Computed values

At the r2SCAN level, FeAg2ScF7 (space group Imma) shows a maximum site-projected spin moment of 3.730 μB.

At the PBE level, WTa3Si2 (space group C2) (+2.4% [001]/[010] shear strain) shows a mean density of states in a window of roughly ±0.4 eV centred on E_F of 0.634 states/eV per atom, a ΔE vs. the undeformed cell of 3.248 meV/atom and a shear component of the stress tensor of 2.790 GPa.

At the MACE-MPA-0 (machine-learned potential) level, Cr2Te3 (chromium(III) telluride) (space group R-3) shows a B_0 of 41 GPa.

According to GFN1-xTB (tight binding), a 2D sheet of PtZrS2Se2 (remark: doubtful: this method may have relaxed the cell to another structure than the given one) has a lowest zone-center optical phonon frequency (negative if imaginary) of 54.32 cm^-1.

At the PBE+U level, Mn12Eu2P7 (space group P-6) shows a volume per atom of 13.2 Å³ per atom.

At the PBE level, Au2PbP2 (space group Cmcm) shows a lowest zone-center optical phonon frequency (negative if imaginary) of 20.18 cm^-1.

At the r2SCAN level, ordered ZnS0.5Se0.5 (space group P3m1) shows a conduction-band effective mass of 0.17 m_e.

At the PBE level, delta-niobium nitride shows a volume per atom of 10.8 Å³ per atom. Experimentally, NbN (Fm-3m) has a volume of 10.50 Å³/atom (diffraction).

At the GW (G0W0@PBE) level, NaAlH4 (space group I41/a) (-3% biaxial strain in the (001) plane) shows a calculated bandgap of 6.90 eV.

According to HSE06@PBE, GeSi2N4 (space group Pm) (under uniaxial strain of +1.6% in the [100] direction) has a calculated bandgap of 5.18 eV.

At the r2SCAN level, A15 vanadium-gallium shows a heat of formation of -0.22 eV/atom.

According to PBE+D3(BJ), ordered SnS0.5Se1.5 (space group C2/m) (+1% (100) biaxial strain) (remark: doubtful) has a conduction-band effective mass of 0.27 m_e.